Q: What does DFT-r2SCAN give for thortveitite (Sc2Si2O7) ((100) plane strained biaxially by +1.5%)?
A: The ε(0) is 10.0.

Task: estimate the DFT-PBEsol result for MgGa2SiN4 (space group I-42m) (at 6 GPa).
Answer: ε(0) 9.2

Q: What does DFT-PBEsol give for monoclinic Cu2B2S3Se (space group C2, monoclinic) ((001) plane strained biaxially by +1%)?
A: The ε(0) is 10.1.

Q: What does DFT-r2SCAN give for K2PdSe2 (space group Cmc21) (on the lattice of K2PdS2)?
A: The ε(0) is 8.0.

Q: What does DFT-PBEsol give for B1 SrO?
A: The ε(0) is 19.2.
Experiment gives it a static permittivity of 13.3 (273 K, dielectric measurement at 2 MHz).

Q: What does DFT-r2SCAN give for Rb2K2SeS (space group Pmn21) (-1% biaxial strain in the (010) plane)?
A: The ε(0) is 7.8.

Q: What does DFT-r2SCAN give for rhombohedral Na2MgHgF6 (space group R3, rhombohedral) ([1-100] axis strained by +1%, remaining dimensions unchanged)?
A: The ε(0) is 6.5.

Q: What does DFT-r2SCAN give for Zn2SnS4 (space group I-4) (on the lattice of Zn2SnSe4)?
A: The ε(0) is 9.6.

Task: estimate the DFT-r2SCAN result for ZnAlBO4 (space group I-4) (-0.8% biaxial strain in the (001) plane).
Answer: ε(0) 6.7

Q: What does PBEsol+D3(BJ) give for NaYOsH6 (space group F-43m)?
A: The ε(0) is 11.1.

Task: estimate the DFT-r2SCAN result for orthorhombic Sc3GaO6 (space group Cmc21, orthorhombic) (at 12 GPa).
Answer: ε(0) 13.9

Task: estimate the DFT-r2SCAN result for triclinic Rb2InBiIBr5 (space group P1, triclinic) (fixed K2InBiIBr5 cell).
Answer: ε(0) 16.4